{"formula": "cubic ordered Zr0.75Ti0.25", "sg": "Pm-3m, no. 221", "xc": "r2SCAN meta-GGA", "calculated band gap [eV]": 0.00, "measured": "Zr0.75Ti0.25 (alloy, α (hcp), P63/mmc): band gap = 0 eV (a metal, no gap)"}
{"formula": "monoclinic Na15Ba12AgAs16", "sg": "Cm, no. 8", "xc": "r2SCAN+rVV10", "volume [Å³ per atom]": 27.3}
{"formula": "monoclinic Ag2CdSiS4", "sg": "Pc, no. 7", "xc": "the study of doping limits (r2SCAN+rVV10, against HSE06's band edges)", "p-type doping limit above the valence-band top [eV]": 0.48, "n-type doping limit below the conduction-band bottom [eV]": 1.02, "lower doping limit [eV]": 0.48}
{"formula": "tetragonal Hg4MnIn2Te8", "sg": "I-4m2, no. 119", "xc": "HSE06 hybrid DFT", "calculated least direct gap [eV]": 1.17}
{"formula": "Sr3TiVO7", "sg": "I4mm", "case": "ion: Li, by: interstitial, directions: 1", "xc": "r2SCAN+U (on a learned potential's structures, which DFT didn't relax again where its forces were small, with any size correction from that potential's own relaxations)", "migration barrier for interstitial Li along the easiest path [eV]": 1.02}
{"formula": "(10-1) monoclinic Zn2Sn2As3P surface", "sg": "C2, no. 5", "xc": "r2SCAN+rVV10", "surface energy [J/m²]": 0.94}
{"formula": "orthorhombic ZrAsSe", "sg": "Immm, no. 71", "case": "neutral point defect Vac_Se", "xc": "r2SCAN+rVV10", "change of the net moment by a vacancy [μB]": 0.00}
{"formula": "monoclinic Ca3Pt4Al7", "sg": "C2/m, no. 12", "xc": "r2SCAN meta-GGA", "remark": "−1.77 eV on another face", "adsorption energy of OH by r2SCAN [eV]": -1.99}
{"formula": "TiS", "sg": "Fm-3m", "xc": "r2SCAN meta-GGA", "volume [Å³ per atom]": 16.1, "measured": "TiS (R-3m): volume = 14.86 Å³/atom (diffraction)"}
{"formula": "(10-12) hexagonal Sc5Pb3 surface", "sg": "P6_3/mcm, no. 193", "xc": "r2SCAN meta-GGA", "surface energy [J/m²]": 1.08}
{"formula": "(10-1) monoclinic Eu2Zn2P3 surface", "sg": "C2/m, no. 12", "xc": "r2SCAN meta-GGA", "remark": "on (10−1), N next to Eu, H to Eu and P", "barrier to splitting adsorbed NH3 in r2SCAN [eV]": 1.08, "barrier to splitting gaseous NH3 in r2SCAN [eV]": 0.28, "energy of NH3's fragments side by side in r2SCAN [eV]": 0.12, "transition-state energy for splitting NH3 in r2SCAN [eV]": 0.277}
{"formula": "monoclinic K2Dy4Cu4Se9", "sg": "C2/m, no. 12", "xc": "HSE06 hybrid DFT", "remark": "4f levels left out", "calculated least direct gap [eV]": 1.78, "calculated band gap with spin-orbit coupling [eV]": 1.50}